First-principles data

Within HSE06+D3(BJ), C6H18N8O6Se2 (P-1) is found to have a computed E<sub>g</sub> of 3.80 eV. Within DFT (PBEsol), Ti3PbO (Pm-3m) (on the lattice of Ti3SnO) is found to have a net magnetization of 0.40 μB per atom. Within DFT (PBEsol), chalcopyrite CuAlSe2 (I-42d) (-0.5% uniaxial strain along [001]) is found to have a mean atomic volume of 21.3 Å3/atom. In experiments on unstrained CuAlSe2 (I-42d), the volume is 21.54 Å³/atom (diffraction). Within HISS, La2Rh4CoBi3 (P-4m2) is found to have a computed E<sub>g</sub> of 0.00 eV. Within HSE06 hybrid DFT, orthopyroxene MgGeO<sub>3</sub> ((001) in-plane biaxial strain of -2.25%) is found to have a computed E<sub>g</sub> of 5.15 eV. When unstrained MgGeO3 (Pbca) is measured, the optical gap is 5.68 eV (polycrystal, 295 K, diffuse reflectance). Within MACE-MPA-0 (machine-learned potential), hexagonal TiTe (P-6m2) is found to have a formation energy from the elements of -0.60 eV per atom. Within AM05, hexagonal Hg<sub>2</sub>WMoN<sub>4</sub> (P-6m2) is found to have a formation energy from the elements of -0.24 eV per atom. Within HSE06 hybrid DFT, Y5Ga4 (C2/m) is found to have an electronic density of states near the Fermi level (within about 0.2 eV) of 0.503 states/eV per atom. Within r2SCAN meta-GGA, trigonal Ti<sub>2</sub>WSi<sub>3</sub>C<sub>6</sub> (P3m1) (lattice parameters set to Hf<sub>2</sub>WSi<sub>3</sub>C<sub>6</sub> values) is found to have a nearest-neighbor distance averaged over all atoms of 1.973 angstrom and a ⟨d⟩ from the Ti site to its 4 NNs of 2.067 angstrom. monoclinic Zn<sub>2</sub>Cd<sub>3</sub>SeTe<sub>4</sub> (Cm) was studied in r2SCAN meta-GGA, where its formation energy from the elements equals -0.60 eV per atom. Within r2SCAN meta-GGA, orthorhombic V<sub>2</sub>Cu<sub>3</sub>Pd<sub>3</sub> (Fmmm) is found to have a D<sub>calc</sub> of 9.259 g/cm3, a nearest-neighbor distance averaged over all atoms of 2.656 angstrom, a lattice parameter a of 7.272 angstrom, a length of lattice vector b of 7.745 angstrom, a unit cell dimension c of 7.792 angstrom and a ⟨d⟩ from the Cu site to its 12 NNs of 2.689 angstrom. Within rev-vdW-DF2, cubic SrGeF<sub>6</sub> (Fm-3m) is found to have a conduction-band effective mass of 0.64 mₑ. Within WC, cubic MgScRhPt (F-43m) is found to have a formation energy from the elements of -0.95 eV per atom. trigonal VMo<sub>3</sub>S<sub>7</sub>Te (P3m1) was studied in PBEsol+DMFT, where its computed E<sub>g</sub> equals 0.00 eV. tetragonal BaTa<sub>4</sub>O<sub>6</sub> (P4/mmm) was studied in SevenNet-0 (machine-learned potential), where its elastic modulus C<sub>44</sub> equals 61.37 GPa, its ν (Hill average) equals 0.294, its isotropic aggregate V<sub>P</sub> equals 4.701 km s⁻¹, its v<sub>t</sub> (polycrystal) equals 2.540 km s⁻¹ and its Debye temperature from elastic constants equals 356.5 K. Sn2GeMgSe4 (Pm) was studied in rVV10, where its formation energy from the elements equals -0.57 eV per atom. Within HSE06 hybrid DFT, monoclinic Cs<sub>2</sub>RbTl<sub>3</sub>I<sub>6</sub> (C2/m) ((001) in-plane biaxial strain of -1.2%) is found to have a largest Cs–ligand distance in the first coordination shell of 3.832 angstrom and an out-of-plane strain normal to (001) of 1.480 %. tetragonal Ta<sub>2</sub>AuAl (I4/mmm) was studied in HSE12, where its mean atomic volume equals 16.6 Å3/atom. Within optB88-vdW, orthorhombic ZrTiCu (Cmmm) (remark: doubtful: it includes the strain energy of another functional's geometry) is found to have a formation energy from the elements of -0.10 eV per atom. rhombohedral Be<sub>3</sub>CdHg<sub>3</sub>S<sub>7</sub> (R3m) ([0001] axis strained uniaxially by -0.5%) was studied in r2SCAN meta-GGA, where its conduction-band effective mass equals 0.16 mₑ. rhombohedral MgZnSSe (R3m) was studied in DFT-LDA, where its formation energy from the elements equals -1.05 eV per atom. Within r2SCAN meta-GGA, monoclinic Co<sub>4</sub>Ni<sub>3</sub> (Cm) (remark: doubtful: it includes the strain energy of another functional's geometry) is found to have a formation energy from the elements of -0.01 eV per atom. rhombohedral Zn<sub>2</sub>SnGeS<sub>6</sub> (R3) was studied in HSE06+D3(BJ), where its computed E<sub>g</sub> equals 1.97 eV. Within DFT (PBEsol), monoclinic C<sub>2</sub>H<sub>6</sub>Cl<sub>2</sub>SO (P2<sub>1</sub>) (remark: doubtful: it includes the strain energy of another functional's geometry) is found to have a formation energy from the elements of -0.30 eV per atom. Within PET-OMAD-S (machine-learned potential), orthorhombic W<sub>3</sub>Mo<sub>5</sub> (Imm2) (remark: without LO-TO splitting) is found to have a highest optical phonon frequency at Γ of 254 cm^-1. Within DFT (PBEsol), NbAu2 (P6/mmm) (+3% biaxial strain in the (0001) plane, other dimensions held) is found to have an electronic density of states near the Fermi level (within about 0.2 eV) of 0.335 states/eV per atom, an E<sub>strain</sub> of 42.86 meV/atom and a half-trace of the in-plane stress tensor (compression negative) of 12.70 GPa. Within r2SCAN meta-GGA, monoclinic RuGaO<sub>4</sub> (P2<sub>1</sub>/c) is found to have a formation energy from the elements of -1.48 eV per atom. Within PET-OMat-S (machine-learned potential), orthorhombic YSn<sub>3</sub> (Cmcm) (at a pressure of 2 GPa) is found to have a mean atomic volume of 26.2 Å3/atom. tetragonal Sc<sub>4</sub>CoAg<sub>3</sub> (P4/mmm) (uniaxial strain ∥ [001]: +3.6%, transverse dimensions constant) was studied in DFT (PBEsol), where its computed E<sub>g</sub> equals 0.00 eV. Na2HgSnS2Te2 (Fmm2) (+1% uniaxial strain along [001]) was studied in r2SCAN meta-GGA, where its mean atomic volume equals 32.5 Å3/atom. tetragonal Sc<sub>4</sub>BAs<sub>2</sub> (I4/mmm) was studied in SCAN+rVV10, where its formation energy from the elements equals -0.92 eV per atom. Within PBEsol+SOC, tetragonal Ti<sub>5</sub>Co<sub>4</sub>Al (P4/mmm) ((110) in-plane biaxial strain of -2%) (remark: doubtful) is found to have a net magnetization of 0.22 μB per atom.